First-principles data

| compound | space group | case | measured | theory | remark | result |
|---|---|---|---|---|---|---|
| SnZnSeTe | R3m | bismuth-for-tin substitution (BiSn), 1 in every 7 substituted | - | GGA-PBEsol | - | electronic DOS in a window of about ±0.4 eV centered on the Fermi energy 0.264 states/eV per atom |
| AuO2 | I41/amd | (001) surface, 9.5 Å film | - | SevenNet-l3i5 (machine-learned potential) | - | E_surf 1.16 J m-2 |
| Pt2Al3 | P-3m1 | (10-10) surface, 10.9 Å film | - | GGA-PBEsol | - | E_vac − EF 4.79 eV |
| NiSn(001) slab | Pnma | 8.7 Å thick layer | - | DFT-LDA | - | E_vac − EF 4.41 eV |
| ScV2N2Br(11-20) slab | P-6m2 | 4.7 Å thick layer | - | GGA-PBE | - | E_surf 0.65 J m-2 |
| CdZnSe2(11-20) slab | R3m | 4.1 Å thick layer | bulk CdZnSe2 (alloy, F-43m): band gap 2.1 eV (experimental value quoted from Adachi's 2009 compilation) | AM05 | - | theoretical smallest direct gap 2.495 eV |
| Ga2TeSe | R3m | two-dimensional structure, 1-layer-thick film | GaTe0.5Se0.5 (alloy, monoclinic, C2/m): band gap 1.8 eV (nanostructure, photoluminescence) | PBE+D3(BJ) | - | theoretical smallest direct gap 1.276 eV |
| AgCuIn4(100) slab | I422 | 6.8 Å thick layer | - | PET-MAD-S 1.6 (machine-learned potential) | - | E_surf 0.57 J m-2 |
| HfZrSe4 | P-3m1 | antimony-for-selenium substitution (SbSe) (next to 3 Hf), 1 in every 16 substituted | - | PBE0 | doubtful | total spin magnetic moment of the cell 0.500 μ_B; maximum spin magnetic moment on a single atom 0.035 μ_B |
| CdAl5(001) slab | P2/m | 7.2 Å thick layer | - | GGA-PBE | - | electronic DOS in a window of about ±0.2 eV centered on the Fermi energy 0.465 states/eV per atom |
| NbMo2WSe8 | Pmm2 | - | - | r2SCAN+D3(BJ) | - | calculated density 7.324 g/cc; mean nearest-neighbor separation 2.535 angstrom; cell parameter a 3.342 angstrom; unit-cell parameter b 12.89 angstrom; c-axis lattice parameter 5.792 angstrom; mean W–neighbor distance (6 nearest neighbors) 2.533 angstrom |
| Ga4Se3S | P3m1 | neutral gallium-on-selenium antisite defect (GaSe) (site 1 of 3), 32 atoms per supercell | - | PBE+D3(BJ) | doubtful: the moment doesn't fit the electron count, so bands are partly filled on this k-mesh | theoretical HOMO-LUMO gap 0.000 eV |